SrInVO4 (I4mm, tetragonal) (under 7.5 GPa pressure) was studied in PBEsol (remark: doubtful), where its average volume per atom equals 12.1 A^3/atom.

Experiment gives PtIn2 (Fm-3m) a volume of 21.37 Å³/atom (diffraction). fluorite-type PtIn2 was studied in PET-OMat-S (machine-learned potential), where its average volume per atom equals 22.5 A^3/atom.

Within PBEsol, FeSi-type RuGe (under biaxial strain of -0.75% in the (001) plane) is found to have an average volume per atom of 14.0 A^3/atom.

Within PET-OMAD-S (machine-learned potential), CdHg2Te3 (C2, monoclinic) (+0.75% uniaxial deformation along [100]) is found to have an average volume per atom of 30.2 A^3/atom.

Within PET-OMAD-S (machine-learned potential), Al3PAsSb (P3m1) is found to have an average volume per atom of 23.9 A^3/atom.

Zr3MoSi4 (Pm, monoclinic) was studied in MACE-MPA-0 (machine-learned potential), where its average volume per atom equals 16.8 A^3/atom.

Ga3Sn (Cm, monoclinic) was studied in r2SCAN, where its average volume per atom equals 22.1 A^3/atom.

Within LDA, GaAl3As3Sb (Cm) is found to have an average volume per atom of 23.8 A^3/atom.